Calculated properties

[HSE] dipraseodymium trioxide in #191: magnetization M = 0.80 Bohr magnetons per atom
[GGA-PBEsol] TaV3O8 in #65: V/N = 10.2 Å^3/atom
[r²SCAN] GeSc2Te4, 2D slab (remark: doubtful: this method may have relaxed the cell to another structure than the given one): EA = 4.79 eV
[GGA-PBEsol] potassium zinc trifluoride fluoroperovskite: V/N = 13.4 Å^3/atom; vs expt.: volume 13.29 Å³/atom (diffraction)
[WC] K3SI in #146: computed bandgap = 1.83 eV
[GGA-PBE] RbLuSe2 in #166, shear strain of +6.75% between the [11-20] and [1-100] directions (remark: without LO-TO splitting): highest optical phonon frequency at Γ = 171 cm-1
[GGA-PBEsol] stannic sulfide in #87, +0.75% axial strain in the [001] direction (remark: doubtful: the gap is so narrow that the bands may be inverted): CBM effective mass = 0.15 m_e
[PET-MAD-S 1.6 (machine-learned potential)] NbMoN2 in Cm, +2% biaxial strain in the (001) plane: strain energy Es = 15.49 meV atom⁻¹, average in-plane stress (σxx + σyy)/2 (tensile > 0) = 11.89 GPa